formula	symmetry	system	method	remark	result	experiment
WCo	Pmma, no. 51	-	WC	-	calculated bandgap 0.00 eV	-
AgAuS2	C2/m	+0.75% biaxial strain in the (010) plane	r²SCAN+D3(BJ)	-	reflectivity at 589 nm 42.69 %; refractive index at 589 nm 2.971; optical extinction coefficient at a wavelength of 589 nm 2.228; refractive index at 193 nm 1.918; optical extinction coefficient at a wavelength of 193 nm 2.059	-
orthorhombic antiperovskite Ba3GeO	-	-	evGW0@PBEsol	-	calculated minimum direct band gap 0.444 eV	optical gap 0.58 eV (at an unstated temperature, by diffuse reflectance, on a polycrystal)
CeCoSb2	P4/nmm, no. 129	(110) plane strained biaxially by +0.8%	PBEsol	-	density of states N(E) averaged over approximately EF ± 0.2 eV 1.032 states/eV per atom; spin polarization near the Fermi level -11.27 %; maximum local spin moment 1.013 μB; energy difference ΔE with respect to the unstrained lattice 1.402 meV atom⁻¹; ⟨σ∥⟩ (tension positive) 1.362 GPa	-
Se2S	P2_1, no. 4	-3.6% (001) biaxial strain, out-of-plane dimension fixed	GLLB-SC	-	calculated bandgap 2.62 eV	-
C3H5NSe2	P-1	on the lattice of C3H5NS2	rVV10	-	hole conductivity effective mass (directional harmonic mean) 0.871 m_e	-
LaZnIn	P63mc	-	r2SCAN	-	volume per atom 25.8 Å³ per atom	-
Hf2NbGe2	P4/mbm, no. 127	-	PBEsol	-	volume per atom 17.6 Å³ per atom	-
VTe	Cmcm	+1.2% uniaxial strain along [100]	SevenNet-0 (machine-learned potential)	doubtful: it relaxed to a cell whose proportions differ from the given one's by over 8%	energy difference ΔE with respect to the unstrained lattice 0.587 meV atom⁻¹; uniaxial stress (+ tensile, − compressive) 0.732 GPa	-
Ca3Sc2O6	I4/mmm, no. 139	lattice fixed to that of Sr3Sc2O6	WC	-	calculated minimum direct band gap 2.640 eV	-
TaMn3Pd12	P4/mmm, no. 123	-	SevenNet-0 (machine-learned potential)	without LO-TO splitting	highest Γ-point phonon frequency 171 cm^-1	-
Y6As2SbBi3	C2/m	-	PBEsol	-	E_f -1.20 eV/atom	-